{"compound": "Ba3Sc2Cr2As2O5", "space_group": "I4/mmm", "system": "-3% biaxial strain in the (100) plane", "method": "HSE06", "net magnetic moment [μB per atom]": 0.0}
{"compound": "NiPt", "space_group": "P2/m", "system": "+3% uniaxial strain along [001]", "method": "PBEsol", "net magnetic moment [μB per atom]": 0.5, "expt.": "unstrained NiPt (disordered, Fm-3m): saturation moment per atom 0.25 μB (disordered, vibrating sample magnetometer)"}
{"compound": "NaMnO2", "space_group": "P-1", "method": "PBEsol+SOC", "net magnetic moment [μB per atom]": 0.0}
{"compound": "NpNi2Ge2", "space_group": "P4/mmm", "system": "under uniaxial strain of +1.5% in the [001] direction, other dimensions fixed", "method": "PBEsol+SOC", "net magnetic moment [μB per atom]": 0.0}
{"compound": "InFeIr2", "space_group": "Fm-3m", "method": "vdW-DF-C09", "net magnetic moment [μB per atom]": 1.1}
{"compound": "MnFeCu2Te4", "space_group": "P-42m", "method": "BEEF-vdW", "net magnetic moment [μB per atom]": 0.0}
{"compound": "MgPt2Ni", "space_group": "P4/mmm", "system": "AFM stacking of FM (001) layers", "method": "HSE06", "net magnetic moment [μB per atom]": 0.0}
{"compound": "MnFe4Pt3", "space_group": "Pm", "system": "-1% biaxial strain parallel to (001)", "method": "r2SCAN", "net magnetic moment [μB per atom]": 0.0}
{"compound": "2H delafossite CuCrO2", "system": "-0.75% biaxial strain parallel to (0001)", "method": "TM", "net magnetic moment [μB per atom]": 0.8}
{"compound": "ZrCrNb2C4", "space_group": "C2/m", "method": "r2SCAN", "net magnetic moment [μB per atom]": 0.3}
{"compound": "Mo4IrCoSi2", "space_group": "P-4m2", "method": "PBEsol", "net magnetic moment [μB per atom]": 0.1}
{"compound": "alpha-NiMoO4", "space_group": "C2/m", "system": "+2.4% biaxial strain parallel to (100)", "method": "v2-sregTM", "net magnetic moment [μB per atom]": 0.3}
{"compound": "Mn2GaS4", "space_group": "Fd-3m", "method": "HSE06", "remark": "not the ground state", "net magnetic moment [μB per atom]": 1.3}
{"compound": "Fe-langasite Sr3Fe3Si2NbO14", "system": "moments aligned ↑↑↓", "method": "OFR2", "net magnetic moment [μB per atom]": 0.2}
{"compound": "InMnRh2", "space_group": "P4/mmm", "method": "SCAN", "net magnetic moment [μB per atom]": 1.1}
{"compound": "HfNbMn3Ge4", "space_group": "Fmm2", "method": "BEEF-vdW", "net magnetic moment [μB per atom]": 0.6}
{"compound": "TiMnCoGa", "space_group": "F-43m", "method": "mTASK", "net magnetic moment [μB per atom]": 1.2}
{"compound": "Mg5MnPt6", "space_group": "Immm", "method": "r2SCAN", "remark": "not the ground state", "net magnetic moment [μB per atom]": 0.4}
{"compound": "Ti4Cr3C2N5", "space_group": "R3m", "system": "on the lattice of Hf4Cr3C2N5", "method": "PBEsol", "net magnetic moment [μB per atom]": 0.5}
{"compound": "FeCoPtAu5", "space_group": "Pmm2", "method": "r2SCAN", "net magnetic moment [μB per atom]": 0.7}
{"compound": "Na2OsCl6", "space_group": "R-3", "system": "-1.5% biaxial strain parallel to (0001)", "method": "HSE06", "net magnetic moment [μB per atom]": 0.2}
{"compound": "CoRuAg14", "space_group": "Cmmm", "method": "HSE06", "net magnetic moment [μB per atom]": 0.2}
{"compound": "UFe2In", "space_group": "Fm-3m", "method": "MS0", "remark": "doubtful", "net magnetic moment [μB per atom]": 0.2}
{"compound": "Y3MnAl3SiGe", "space_group": "P-6", "system": "ferromagnetic", "method": "WC", "net magnetic moment [μB per atom]": 0.2}
{"compound": "UPt4B", "space_group": "P6/mmm", "system": "under biaxial strain of +1.5% in the (11-20) plane, other dimensions fixed", "method": "r2SCAN", "remark": "doubtful: the cells may be in different spin or electronic states, so their differences needn't come from the stated change", "net magnetic moment [μB per atom]": 0.5}
{"compound": "Fe6GaSn", "space_group": "P-6m2", "method": "revTPSS", "net magnetic moment [μB per atom]": 1.7}
{"compound": "MoNb3CrN5", "space_group": "Imm2", "method": "PBEsol", "net magnetic moment [μB per atom]": 0.2}
{"compound": "Rb2MoOCl5", "space_group": "I4mm", "system": "+2% biaxial strain parallel to (110)", "method": "PBEsol", "net magnetic moment [μB per atom]": 0.1}
{"compound": "Fe3Ru5", "space_group": "P2/m", "method": "HSE06", "net magnetic moment [μB per atom]": 0.2}
{"compound": "UAsS", "space_group": "I4/mmm", "method": "PBEsol+SOC", "remark": "doubtful", "net magnetic moment [μB per atom]": 0.5, "expt.": "UAsS (P4/nmm): saturation moment per atom 0.39 μB (4.2 K, spontaneous moment from easy-axis magnetisation)"}
{"compound": "Sc2Fe3Ir", "space_group": "R-3m", "system": "↑↑ spin arrangement", "method": "r2SCAN", "net magnetic moment [μB per atom]": 1.1}
{"compound": "CoRu2Au", "space_group": "P4/mmm", "method": "WC", "remark": "doubtful", "net magnetic moment [μB per atom]": 0.2}